Calculated properties

With MACE-MPA-0 (machine-learned potential), we obtain for a neutral Ga monovacancy in Ga4AsP3 (P-43m, cubic) (pure-element reservoirs, 32-atom supercell) a ΔEf of 2.6 eV.
Calculations on the (11-20) facet of NbAlN2 (P-3m1, trigonal) (thickness t = 4.3 Å) with PBEsol yield an electronic density of states near the Fermi level (within about 0.2 eV) of 0.415 states/eV per atom.
With LDA, we obtain for Sb incorporated on the Sn sublattice in SnSiGe2 (P-4m2, tetragonal) (doped with 12.5% antimony) a computed HOMO-LUMO gap of 0.000 eV.
Calculations on F incorporated on the O sublattice (3-fold site) in BaCaTi2O6 (Amm2, orthorhombic) (sublattice concentration 1/18) with PBE (remark: doubtful: it includes the strain energy of another functional's geometry) yield a substitution energy E_sub of -0.3 eV.
With HSE06@PBE, we obtain for the (0001) surface of GaAlO3 (R-3) (8.8 Å film) a computed lowest direct bandgap of 5.520 eV. As measured, GaAlO3 (alloy, R-3c) has a band gap of 6.45 eV (film, XPS energy-loss onset).
With PBEsol, we obtain for a (110) film of InN (about 8 Å thick, with Al for the outermost In) an electronic density of states near the Fermi level (within about 0.2 eV) of 0.242 states/eV per atom.
Calculations on the (110) surface of Ru2FeSn (Fm-3m) (6.5 Å film) with WC yield a computed electronic band gap of 0.0 eV.
Calculations on a nanosheet of Bi2OS2 (P4/nmm, tetragonal) (2-layer stack) with PBE+D3(BJ) yield an energy of cleavage of 0.7 J m-2.
Calculations on Li3Al2GaO6 (C2/m, monoclinic) with r2SCAN+D3(BJ)-ATM yield a V/N of 8 Å3/atom.
Calculations on YSc2InN4 (P2/m) with r2SCAN yield an a-axis lattice constant of 5.665 Å, a unit-cell edge length b of 3.297 Å and a lattice parameter c of 5.725 Å.
With SevenNet-l3i5 (machine-learned potential), we obtain for the (110) surface of SrCO3 (Pnma) (11.2 Å film) a specific surface energy of 0.5 J m-2.
With PET-OMat-S (machine-learned potential), we obtain for the (100) facet of CuBiS2 (Pnma, orthorhombic) (thickness t = 6.2 Å) a specific surface energy of 0.1 J m-2.
With PBEsol, we obtain for the (11-20) facet of SrCd2PSb (P3m1, trigonal) (thickness t = 9.0 Å) an average distance from each atom to its closest neighbor of 2.743 Å, a distance between the top and bottom atomic planes of the slab of 7.644 Å and a separation of the closest pair of atoms of 2.593 Å.
Calculations on the (010) facet of Pb2Si (Imm2, orthorhombic) (thickness t = 13.9 Å) with LDA (remark: doubtful: the cells may differ in a second way, such as a distortion that only some of them made, so their differences needn't come from the stated change) yield an electronic density of states near the Fermi level (within about 0.2 eV) of 0.328 states/eV per atom.
With PBE, we obtain for Hf3SSe5 (Cm, monoclinic) (remark: doubtful) a conduction-band effective mass of 0.48 mₑ.
Calculations on CoWP (Pnma, orthorhombic) with rev-vdW-DF2 yield an electronic density of states near the Fermi level (within about 0.4 eV) of 0.614 states/eV per atom.